Calculated properties

W4SiGe7 in #44 by HSE → volume 15 Å³/atom
Nowotny–Juza LiZnP, P = 3 GPa by PET-MAD-S 1.6 (machine-learned potential) → volume 15 Å³/atom; vs lab value: LiZnP (F-43m) at ambient pressure: volume 16.08 Å³/atom (diffraction)
Zr4Si7Ge in #8 by r2SCAN+SOC → volume 17 Å³/atom
Ba2AgCu2 in R-3m by HSE → volume 35 Å³/atom
Mg2CdZn2Te5 in Imm2 by GGA-PBEsol → volume 31 Å³/atom
K4H2ClBr in #10, P = 6 GPa by r²SCAN → volume 22 Å³/atom
TiSi4C5 in I-4, +2.4% biaxial strain in the (001) plane by revTPSS → volume 11 Å³/atom
V6RhSi in #200 by GGA-PBEsol → volume 13 Å³/atom
Ga2SeS in P2/m by r²SCAN → volume 25 Å³/atom
CsZnAs in #12 by r²SCAN → volume 33 Å³/atom
Na3AgCl3Br in #221 by r2SCAN+D3(BJ) → volume 22 Å³/atom
Nb5Mo in #123 by GGA-PBEsol → volume 17 Å³/atom
CsSrSb in #129 by optB88-vdW → volume 47 Å³/atom
CdZnS2 in #156 by PET-MAD-S 1.6 (machine-learned potential) → volume 22 Å³/atom
CuHg2GaS4 in #82 by vdW-DF-cx → volume 22 Å³/atom
Sn2SiC in P3m1 by PET-OMat-S (machine-learned potential) → volume 22 Å³/atom